At the r²SCAN+rVV10 level, O₂Sn (#87) shows a volume of 14.9 Å³/atom. In the lab, O2Sn (P42/mnm) shows a volume of 11.92 Å³/atom (diffraction).
At the GGA-PBE level, CTaW (#156) shows a volume of 13.3 Å³/atom.
According to HSE, HgAl2CrF8 (Cmmm) has a volume of 15.3 Å³/atom.
According to r²SCAN+U, MgNiO₆Te (#163) has a volume of 10.5 Å³/atom.
According to r²SCAN+rVV10, Cs2CuO3 (C2/c) has a volume of 23.3 Å³/atom.
According to r²SCAN, ReFeAl4 (Cmmm) has a volume of 13.7 Å³/atom.
According to r²SCAN, AlGdO₃ (#140) has a volume of 10.2 Å³/atom. In the lab, AlGdO3 (Pnma) shows a volume of 10.38 Å³/atom (295 K, diffraction).
At the r²SCAN+rVV10 level, AgCl₄Cs₂ (#123) shows a volume of 37.1 Å³/atom.